## Ni2FeOF5 [P-421m]
r2SCAN+U results
volume per atom: 11 A^3/atom

## YSn2 [Cmcm]
r²SCAN results
volume per atom: 26 A^3/atom

## Mn2Pt4HgGa [Cmmm]
GGA-PBE results
volume per atom: 16 A^3/atom

## Sr<sub>4</sub>GeO<sub>6</sub> [R-3c, No. 167]
HSE results
volume per atom: 14 A^3/atom

## RuMg<sub>2</sub>B<sub>2</sub> [P4/mbm, No. 127]
r²SCAN results
volume per atom: 12 A^3/atom

## MgPdCuAu [P4/nmm]
r²SCAN results
volume per atom: 15 A^3/atom

## Ca2NpF8 [I4/mmm]
r²SCAN results
volume per atom: 15 A^3/atom

## Cs7Ni2Cl11 [C2/m]
r2SCAN+U results
volume per atom: 33 A^3/atom

## Ir<sub>2</sub>CoFe [Pmma, No. 51]
r²SCAN results
volume per atom: 13 A^3/atom

## Bi<sub>2</sub>Ge<sub>2</sub>Se<sub>5</sub> [P-3m1, No. 164]
r2SCAN+rVV10 results
volume per atom: 26 A^3/atom

## As<sub>2</sub>Cl<sub>3</sub>F<sub>3</sub> [P1, No. 1]
r2SCAN+rVV10 results
volume per atom: 23 A^3/atom

## scotlandite (lead sulfite)
GGA-PBE results
volume per atom: 15 A^3/atom
experimental value: volume 14.77 Å³/atom (diffraction)

## W<sub>3</sub>BaO<sub>9</sub> [P6/mmm, No. 191]
r²SCAN results
volume per atom: 14 A^3/atom

## Ag<sub>2</sub>LiF<sub>4</sub> [I-42m, No. 121]
r²SCAN results
volume per atom: 14 A^3/atom

## EuBaSiO<sub>4</sub> [Cm, No. 8]
GGA-PBE results
volume per atom: 16 A^3/atom

## Rb2BeMnF6 [Fm-3m]
r²SCAN results
volume per atom: 13 A^3/atom